Computed values

perovskite CdSnO3 / DD-RSH-CAM with spin-orbit coupling / computed band gap 3.54 eV; vs lab value: band gap 3.0 eV (powder)
ordered Cd0.25Zn0.75Se (P-43m) / HSEsol / computed band gap 2.04 eV; vs lab value: Cd0.25Zn0.75Se (alloy, F-43m): band gap 2.46 eV (film, 15 K, photoluminescence)
GaSb3O6 (Cmc2_1) / r²SCANh / computed band gap 4.09 eV
NaCl-type BaPo / HSE06 / computed band gap 2.10 eV
HfNiP (Pnma) / r²SCAN / computed band gap 0.00 eV
InAlSeS2 (Cc) / HSE06 / computed band gap 2.73 eV
Tb2Hf2O5Se2 (I4/mmm) / DD-RSH-CAM (remark: 4f levels left out) / computed band gap 3.51 eV
TaRhGa (P-62m) / r²SCAN / computed band gap 0.00 eV
SrAl4O7 (C2/c) / r²SCAN / computed band gap 4.47 eV; vs lab value: SrAl4O7 (C2/c): optical gap 5.11 eV (powder, doped with 15% Dy3+, combustion synthesis, UV absorption)
Ti3O(PO4)3 (P2_1/m) / r²SCAN / computed band gap 0.22 eV
In2SbP (I-42d) / HSE06 / computed band gap 0.68 eV
SnGe2O6 (C2/c) / HSE06 / computed band gap 4.22 eV
beta-Li3PO4 / HSE06 / computed band gap 7.99 eV; vs lab value: Li3PO4 (Pnma): optical gap 8.37 eV (single crystal, 78 K, optical absorption edge at K = 100 cm-1)
Li3ScBr6 (C2) / HSE06 / computed band gap 4.68 eV
Hg3Cl2 (Fdd2) / HSE06 / computed band gap 2.23 eV
ZnGa2GeN4 (I-42m) / G0W0 with spin-orbit coupling / computed band gap 3.25 eV; vs lab value: ZnGa2GeN4 (alloy, P63mc): band gap 3.02 eV